Cs2O in Pnnm by r²SCAN+rVV10 -> theoretical minimum direct band gap 1.455 eV [measured: Cs2O (R-3m): smallest direct gap = 2.2 eV (powder, 4.2 K, optical absorption)]
GaAl$_5$N$_6$ in P3m1 by GW (G0W0@PBE) -> theoretical minimum direct band gap 4.980 eV
HfPtSe$_4$ in P2/m by vdW-DF-C09 (remark: doubtful: the gap is so narrow that the bands may be crossed or inverted) -> theoretical minimum direct band gap 0.425 eV
ZrPtGe in F-43m by AM05 -> theoretical minimum direct band gap 1.899 eV
MoSeS in C2/m by PBE+D3(BJ) -> theoretical minimum direct band gap 1.335 eV
hexagonal LaCl3 in P63/m by HSE06@PBE -> theoretical minimum direct band gap 6.618 eV [measured: band gap = 7.0 eV]
MgCdS2 in P3m1, +1% uniaxial strain along [1-100] by HSE06@PBE -> theoretical minimum direct band gap 2.803 eV
CsCl-type RbI in Pm-3m by PBEsol -> theoretical minimum direct band gap 3.670 eV [measured: RbI (rocksalt, Fm-3m): band gap = 6.1 eV]
GeSi$_3$C$_4$ in P3m1 by HSE06@PBE -> theoretical minimum direct band gap 4.366 eV
Ge$_2$SSe, ultrathin sheet by PBEsol -> theoretical minimum direct band gap 1.413 eV
Sc$_2$InN$_3$ in I4/mmm, -0.75% uniaxial deformation along [110] by LDA -> theoretical minimum direct band gap 0.430 eV
BiSbSeTe$_2$ in Cm, +1.5% (001) biaxial strain by PBE+D3(BJ) (remark: doubtful: the gap is so narrow that the bands may be crossed or inverted) -> theoretical minimum direct band gap 0.146 eV
AlGa3P4 in P-43m, +3% biaxial strain in the (001) plane by PBEsol -> theoretical minimum direct band gap 1.172 eV
Cd4SiS6 in Cc, +3.6% shear strain between [010] and [100] by HSE06+D3(BJ) -> theoretical minimum direct band gap 2.644 eV [measured: unstrained Cd4SiS6 (monoclinic, Cc): band gap = 2.75 eV]
NaLiGe$_2$Ta$_2$O$_{10}$ in C2 by GLLB-SC -> theoretical minimum direct band gap 5.995 eV
HfZrS$_4$, ultrathin sheet, uniaxial strain of +3.6% parallel to the shortest primitive vector, no Poisson relaxation by HSE06@PBE -> theoretical minimum direct band gap 2.390 eV
Zn$_4$SeTe$_3$ in P-4m2 by B3LYP -> theoretical minimum direct band gap 2.380 eV
NaLaTi2O6 in P4/mmm by r²SCAN -> theoretical minimum direct band gap 2.637 eV
Cd$_3$ZnSeTe$_3$ in R3m, at 1 gigapascals by LDA -> theoretical minimum direct band gap 0.194 eV
PbZnTe$_2$ in P-4m2, at the lattice parameters of CdZnTe$_2$ by HSE06 -> theoretical minimum direct band gap 1.569 eV
In5AlP5As in P3m1, +0.8% uniaxial strain along [1-100] by HSE03 -> theoretical minimum direct band gap 1.109 eV
Ge2As2Te5 in P-3m1, +2.4% biaxial strain in the (0001) plane, other dimensions held by HSE06@PBE -> theoretical minimum direct band gap 0.681 eV
moly disulfide, ultrathin sheet by GLLB-SC -> theoretical minimum direct band gap 2.455 eV
Zn$_4$S$_3$Te in P3m1 by HSE06 -> theoretical minimum direct band gap 0.992 eV